{"compound": "CCl₂Se₄", "space_group": "Pna2₁", "method": "r²SCAN+rVV10", "computed band gap E_g [eV]": 1.88}
{"compound": "CuAu-type copper indium disulfide", "system": "-0.8% isotropic strain within the (001) plane", "method": "PBE0", "computed band gap E_g [eV]": 1.29, "measured": "unstrained CuInS2 (chalcopyrite, I-42d): band gap 1.53 eV (300 K)"}
{"compound": "ordered Mg₀.₂₅Cd₀.₇₅Se₀.₂₅Te₀.₇₅", "space_group": "Cm", "method": "HISS", "computed band gap E_g [eV]": 1.95}
{"compound": "BaYSe₂H", "space_group": "P4/mmm", "system": "fixed BaYSe₂F cell", "method": "CAM-B3LYP", "computed band gap E_g [eV]": 5.25}
{"compound": "Y3Ni4Pb4", "space_group": "Immm", "method": "HISS", "computed band gap E_g [eV]": 0.00}
{"compound": "Sr4MgO5", "space_group": "I4/m", "method": "WC", "computed band gap E_g [eV]": 3.50}
{"compound": "Fe₂GaC", "space_group": "P-6m2", "system": "-1% isotropic strain within the (10-10) plane", "method": "GGA-PBEsol", "computed band gap E_g [eV]": 0.00}
{"compound": "B6O", "space_group": "R-3m", "method": "r²SCAN+rVV10", "computed band gap E_g [eV]": 2.10}
{"compound": "thortveitite-type scandium digermanate", "system": "at p = 6 GPa", "method": "HSE", "computed band gap E_g [eV]": 6.60}
{"compound": "A-type diterbium trioxide", "method": "HSE", "remark": "doubtful", "computed band gap E_g [eV]": 4.40, "measured": "Tb2O3 (Ia-3): band gap 3.8 eV (optical edge)"}
{"compound": "Th₄N₂Sb₂SO", "space_group": "C222", "method": "LDA (VWN)", "computed band gap E_g [eV]": 0.25}
{"compound": "CaI₂ (calcium diiodide)", "space_group": "Pnma", "method": "MGGAC", "computed band gap E_g [eV]": 4.61, "measured": "CaI2 (P-3m1): band gap 6.0 eV"}
{"compound": "In3Al2PSb4", "space_group": "C2", "system": "+1.5% biaxial strain in the (001) plane", "method": "r²SCAN50", "computed band gap E_g [eV]": 2.92}
{"compound": "MgSc₂ZrO₆", "space_group": "R3", "method": "DSH", "computed band gap E_g [eV]": 7.40}
{"compound": "ordered La₂Si₀.₅Ge₀.₅Br₂", "space_group": "P2/m", "system": "+3.6% shear, axes [100] and [010]", "method": "r²SCAN+D3(BJ)", "computed band gap E_g [eV]": 0.46}
{"compound": "Nb6InGa", "space_group": "Pm-3", "system": "+2.4% uniaxial strain along [111]", "method": "optB88-vdW", "computed band gap E_g [eV]": 0.00}